Calculated properties

[r2SCAN] TaRuCo [P6_3/mmc, no. 194], (10-10) surface plane, 14.6 Å thick film: density of states N(E) averaged over approximately EF ± 0.2 eV = 0.496 states/eV per atom, DOS spin polarization near EF = -19.36 %, largest on-site spin moment = 1.438 μ_B
[PBEsol] MoCo2 [Cmcm, no. 63], (001) surface plane, 8.2 Å thick film: average nearest-neighbor distance = 2.438 Å, vertical distance between the film's topmost and bottommost nuclei = 6.125 Å, shortest interatomic contact = 2.429 Å
[r2SCAN+D3(BJ)] Hf3O [P6322], (11-20) surface, 5.5 Å film (remark: doubtful: it includes the strain energy of another functional's geometry): surface energy = 2.71 J m⁻²
[PBEsol] Ti8SnGeN4O2 [Imm2]: aggregate compressional wave velocity VP = 7.554 km s⁻¹, aggregate shear-wave velocity VS = 4.237 km s⁻¹, θD from elastic constants = 623.6 K
[HISS] MgIr2In [Fm-3m], (110) surface, 6.7 Å film: computed E_gap = 0.00 eV
[MACE-MPA-0 (machine-learned potential)] BaSb2O6 (barium antimonate) [P-31m, no. 162]: average volume per atom = 16.4 Å³/atom [expt.: volume = 15.59 Å³/atom (294 K, diffraction)]
[HSE06] Ba4PdZn3 [Pmm2, no. 25], V_Zn[0] (site 1 of 3), 32-atom simulation cell, with respect to the elemental phases (remark: doubtful: it includes the strain energy of another functional's geometry): defect formation energy = 0.54 eV
[SevenNet-l3i5 (machine-learned potential)] YAg6Al4 [P-6m2, no. 187], V_Al[0] (10-fold site), 33-atom simulation cell, with respect to the elemental phases: defect formation energy = 0.81 eV